DFT results

Within GGA-PBE, Ru2PtCuAl2 (space group P4/mmm) (remark: doubtful: the average over energy may be far from the value at the Fermi level itself, and can even change the other way) is found to have a density of states within about 0.2 eV of the Fermi level of 0.953 states/eV per atom.
Within SCAN, Ga2PSb (space group P-4m2) (on the lattice of In2PSb) is found to have a computed band gap of 0.00 eV.
rhombohedral BiFeO3 (space group R3c) (P = 1.5 GPa) was studied in PBEsol+U, where its volume equals 12.0 Å³/atom. Experimentally, BiFeO3 (R3c) at ambient pressure has a volume of 12.46 Å³/atom (298 K, diffraction).
Within HSE, TiO2-II (-2% axial strain in the [010] direction) is found to have a computed band gap of 4.06 eV. Experimentally, TiO2 (Pbcn) has a band gap of 3.18 eV (powder, nanostructure, valence-loss EELS and UV-VIS diffuse reflectance).
Within GGA-PBEsol, Co4B3 (space group C2/c) (P = 10 GPa) is found to have a longest distance from Co to its first shell of neighbours of 2.226 Å and a change in volume of -3.205 %.
CsPbI3 (space group P4/mbm) was studied in GGA-PBEsol, where its hole mass (harmonic mean over directions) equals 0.189 m_e.
CuNbO3 (space group R-3c) (-2% axial strain in the [11-20] direction) was studied in SevenNet-l3i5 (machine-learned potential), where its energy relative to the unstrained cell equals 1.852 meV/atom and its uniaxial stress, positive in tension equals -2.543 GPa.
Within PET-MAD-S 1.6+D3(BJ) (machine-learned potential), AuI (space group P42/ncm) is found to have a bulk modulus of 19 GPa. Experiment gives AuI (P42/ncm) a bulk modulus of 18.1 GPa (295 K, synchrotron powder XRD in a diamond-anvil cell to 3.3 GPa).